Computed values

TmVO4 (space group I41/amd) by r²SCAN => single-crystal elastic constant C11 279 GPa, single-crystal elastic constant C12 57.2 GPa, single-crystal elastic constant C13 94.9 GPa, single-crystal elastic constant C33 338 GPa, single-crystal elastic constant C44 51.8 GPa, single-crystal elastic constant C66 22.6 GPa; vs expt.: C66 16 GPa (quoted from Melcher)
BiZrO4 (space group Cmmm) by r²SCAN => single-crystal elastic constant C11 317 GPa, single-crystal elastic constant C12 8.3 GPa, single-crystal elastic constant C13 107 GPa, single-crystal elastic constant C22 338 GPa, single-crystal elastic constant C23 146 GPa, single-crystal elastic constant C33 356 GPa
tetragonal intermetallic Yb5Au3 (space group I4/mcm, no. 140) by r²SCAN => single-crystal elastic constant C11 78.1 GPa, single-crystal elastic constant C12 38.8 GPa, single-crystal elastic constant C13 43.5 GPa, single-crystal elastic constant C33 58.6 GPa, single-crystal elastic constant C44 22.1 GPa, single-crystal elastic constant C66 23.9 GPa
monoclinic YP2 (yttrium phosphide) (space group P2_1/c, no. 14) by r²SCAN => single-crystal elastic constant C11 158 GPa, single-crystal elastic constant C12 43.3 GPa, single-crystal elastic constant C13 50.5 GPa, single-crystal elastic constant C22 162 GPa, single-crystal elastic constant C23 55.6 GPa, single-crystal elastic constant C33 166 GPa